LiSbS₂ in R-3m, #166 by r2SCAN → atomic volume 20.4 Å3/atom
barium nickel oxide Ba₂NiO₄ in I4/mmm, #139 by r2SCAN → atomic volume 14.6 Å3/atom
KSr2BiTi4O12 in Pmm2 by r2SCAN → atomic volume 12.3 Å3/atom
GeSb₂B₆N₆Te in P3, #143 by rev-vdW-DF2 → atomic volume 15.6 Å3/atom
barium bismuth sulfide Ba₄Bi₂S in Pbam, #55 by r2SCAN+rVV10 → atomic volume 43.7 Å3/atom
In2Ta3Se6 in P-6m2 by rev-vdW-DF2 → atomic volume 22.6 Å3/atom
ZnGeTe₂ in I-42d, #122 by r2SCANh → atomic volume 33.1 Å3/atom
RhVO₄ (rhodium vanadate) in Pnc2, #30, spin polarisation off by r2SCAN+U → atomic volume 10.0 Å3/atom
rhenium iridium boride ReIrB in P6₃mc, #186 by r2SCAN → atomic volume 11.9 Å3/atom
PbTe (lead telluride) in P6₃/mmc, #194 by r2SCAN+rVV10 → atomic volume 34.5 Å3/atom; vs expt.: PbTe (Fm-3m): volume = 33.60 Å³/atom (diffraction)
yttrium indium sulfide Y₃InS₂ in P6₃/mmc, #194 by r2SCAN → atomic volume 23.9 Å3/atom
Dy2IrAg in P21/m, no spin by r2SCAN → atomic volume 22.4 Å3/atom
Rb6In3As5 in Cmce by r2SCAN+rVV10 → atomic volume 33.9 Å3/atom
Tl2CdZrSe4 in I-42m by r2SCAN+rVV10 → atomic volume 27.8 Å3/atom
Cs-Ba-Ir compound CsBa₂Ir in Cmcm, #63 by optB86b-vdW → atomic volume 47.8 Å3/atom
titanium tantalum tungsten nitride TiTa₂W₂N₃ in I4/mmm, #139 by r2SCAN → atomic volume 11.7 Å3/atom
BeTe (beryllium telluride) in Pnnm, #58 by r2SCAN+rVV10 → atomic volume 23.4 Å3/atom
Cu21OTe16 in P1 by r2SCAN → atomic volume 20.8 Å3/atom
Ba₁₂CoHf₁₀TaO₃₆ in R3m, #160 by r2SCAN+rVV10 → atomic volume 14.4 Å3/atom
Ho-Au compound HoAu in Cmcm, #63 by r2SCAN → atomic volume 23.1 Å3/atom; vs expt.: HoAu (Pm-3m): volume = 22.20 Å³/atom (diffraction)
indium gallium nitride InGa₃N₄ in I-42m, #121 by r2SCAN → atomic volume 12.3 Å3/atom
TiSnB₂Se₆ in R-3, #148 by optB88-vdW → atomic volume 23.6 Å3/atom
hafnium aluminum arsenide HfAlAs in P4/nmm, #129 by PBEsol → atomic volume 18.2 Å3/atom
bismuth indium sulfide BiInS₂ in P6₃/mcm, #193 by r2SCAN+rVV10 → atomic volume 26.1 Å3/atom
scandium molybdenum carbide ScMoC₂ in R-3m, #166 by r2SCAN → atomic volume 11.1 Å3/atom
bismuth manganese titanium oxide BiMnTiO₅ in Pbam, #55 by r2SCAN+U → atomic volume 12.2 Å3/atom
FeAs2 in Pnnm by r2SCAN → atomic volume 15.0 Å3/atom; vs expt.: volume = 15.23 Å³/atom (diffraction)
Cu₂FeO₂(BO₃) ludwigite by r2SCAN+U → atomic volume 9.8 Å3/atom
Ag₂MgGeTe₄ in Pc, #7 by r2SCAN+rVV10 → atomic volume 31.4 Å3/atom
AgCdZnAlTe4 in I-4 by r2SCAN → atomic volume 31.2 Å3/atom
CaDy₁₆ZrSe₉S₁₈ in P1, #1 by r2SCAN → atomic volume 27.1 Å3/atom
SiO2 in P42/nmc by r2SCAN → atomic volume 10.8 Å3/atom; vs expt.: SiO2 (P3221): volume = 12.56 Å³/atom (298 K, diffraction)